At the DFT (LDA) level, tetragonal KC in I4₁/acd, no. 142 shows an incompressibility of 26 GPa.
According to vdW-DF-cx, hexagonal TiSSe in P6₃mc, no. 186 (on the lattice of SnSSe) (remark: doubtful: the gap is so narrow that the bands may be crossed or inverted) has a calculated band gap Eg of 0.14 eV.
At the DFT (PBEsol) level, AlAs shows a volume per atom of 22.9 Å3/atom. When AlAs (F-43m) is measured, the volume is 22.67 Å³/atom (diffraction).
According to DFT (LDA), Cr2Cl5 in C2/c (remark: doubtful: the gap is so narrow that the bands may be inverted) has a directional harmonic mean hole mass ⟨1/mh*⟩⁻¹ of 1.979 m₀.
According to DFT (r2SCAN), tetragonal DyPt₂Si₂ in P4/nmm, no. 129 has a volume per atom of 17.3 Å3/atom.
At the MACE-MPA-0 (machine-learned potential) level, tetragonal Pb₂NbTiO₆ in P4mm, no. 99 shows a lowest zone-center optical phonon frequency (negative if imaginary) of 38.39 cm^-1.
At the DFT (PBE) level, hexagonal SrAu₂ in P6/mmm, no. 191 (-0.5% biaxial strain in the (0001) plane) shows a volume per atom of 26.1 Å3/atom. Experiment gives unstrained SrAu2 (Imma) a volume of 24.15 Å³/atom (diffraction).
According to HSE06@PBE, monoclinic ordered Ga₀.₇₅Al₀.₂₅N in Cm, no. 8 has a calculated band gap Eg of 3.48 eV. Measurements on Ga0.75Al0.25N (alloy, amorphous) find an optical gap of 4.1 eV (film, from transmission cutoff near 300 nm, UV-visible transmission).
According to DFT (LDA), cubic CoGe (at 6 GPa) has a calculated band gap Eg of 0.00 eV. Experiment gives CoGe (P213) at ambient pressure a band gap of 0 eV (metallic, no gap).
According to DFT (r2SCAN), half-Heusler MgCuBi in F4̄3m, no. 216 (+2.25% biaxial strain in the (110) plane, other dimensions held) has a near-Fermi-level density of states (DOS, window half-width ≈ 0.2 eV) of 0.170 states/eV per atom, a Fermi velocity averaged over the Fermi surface of 7.236 10⁵ m/s, an E_strain of 9.866 meV per atom and a mean in-plane stress σ∥ (positive = tensile) of 3.043 GPa.
At the SevenNet-0 (machine-learned potential) level, trigonal Cu₂AlGaO₄ in P3̄m1, no. 164 shows an incompressibility of 164 GPa.
At the MACE-MPA-0 (machine-learned potential) level, rhombohedral Zn₂HfSnO₆ in R3, no. 146 shows a G_VRH of 78.88 GPa, a VRH-averaged elastic modulus E of 197.1 GPa, an elastic constant C11 of 277.0 GPa, an elastic constant C12 of 107.3 GPa, an elastic constant C13 of 70.16 GPa and an elastic constant C33 of 173.8 GPa.
At the DFT (PBEsol) level, tetragonal SnZrGe₂ in P4̄m2, no. 115 (remark: doubtful) shows a near-Fermi-level density of states (DOS, window half-width ≈ 0.2 eV) of 0.247 states/eV per atom.
At the DFT (PBE) level, Al4GeSiS10 in Pmn21 (+1.6% biaxial strain in the (001) plane) shows a directional harmonic mean hole mass ⟨1/mh*⟩⁻¹ of 2.111 m₀, an E_strain of 3.152 meV per atom and a mean in-plane stress σ∥ (positive = tensile) of 1.619 GPa.
According to MACE-MPA-0 (machine-learned potential), Cr3Fe3Ga2C2 in P-4m2 has a formation enthalpy of -0.06 eV per atom.
According to hybrid DFT (HSE06), HfWO4 in P21 (+4.5% shear strain between [100] and [010]) (remark: doubtful: the step to a band edge, which was taken from another method's bands, may not hold here) has a calculated band gap Eg of 0.29 eV.
At the PET-MAD-S 1.6+D3(BJ) (machine-learned potential) level, rock-salt CsCl (at 4 GPa) (remark: without LO-TO splitting) shows a highest-frequency Γ mode without LO–TO splitting of 155 cm^-1. When CsCl (Pm-3m) is measured, the highest zone-centre phonon is 101 cm⁻¹ (film, far-infrared transmission).
According to DFT (PBEsol), IrCuAl2 in P4/mmm has a Debye characteristic temperature from elastic data of 322.1 K.
At the DFT (PBE) level, monoclinic ordered Ge₀.₁Si₀.₉ in Cm, no. 8 (on the lattice of SnSi9) shows a ⟨dNN⟩ of 2.409 Å and an average of the 4 shortest interatomic distances from the Ge site of 2.456 Å.
At the PW91 level, rhombohedral TiSn₃S₈ in R3̄m, no. 166 shows an elastic constant C13 of 20.17 GPa, an elastic constant C33 of 84.13 GPa, an elastic constant C44 of 23.35 GPa, a Poisson's ratio (Voigt–Reuss–Hill average) of 0.245, a longitudinal sound velocity vl (polycrystalline) of 4.225 km s⁻¹ and an aggregate shear-wave velocity VS of 2.456 km s⁻¹.
According to GLLB-SC, tetragonal ordered Sn₀.₁Si₀.₄Ge₀.₅ in I4̄, no. 82 (+1.6% uniaxial strain along [001], other dimensions held) has a calculated smallest direct gap of 1.495 eV.
At the DFT (PBE) level, an atomically thin sheet of NbWSe₄ (+1.5% biaxial strain in its plane) shows a ⟨dNN⟩ of 2.572 Å, a thickness between the outermost atoms of 3.367 Å, a shortest W nearest-neighbour distance of 2.556 Å and a longest W bond length in the first coordination shell of 2.581 Å.
According to DFT (PBEsol), Cs₂AgSbCl₆ double perovskite in Fm3̄m, no. 225 (-1.5% biaxial strain in the (001) plane) (remark: without LO-TO splitting) has a highest-frequency Γ mode without LO–TO splitting of 280 cm^-1. As measured, unstrained Cs2AgSbCl6 (Fm-3m) has a highest zone-centre phonon of 288 cm⁻¹ (powder, Raman).
According to DFT (PBEsol), cubic Mg₄TiN₄ in P4̄3m, no. 215 has a density ρ of 3.006 g/cc, a ⟨dNN⟩ of 2.067 Å, an a of 4.807 Å and an average of the 4 shortest interatomic distances from the Ti site of 2.038 Å.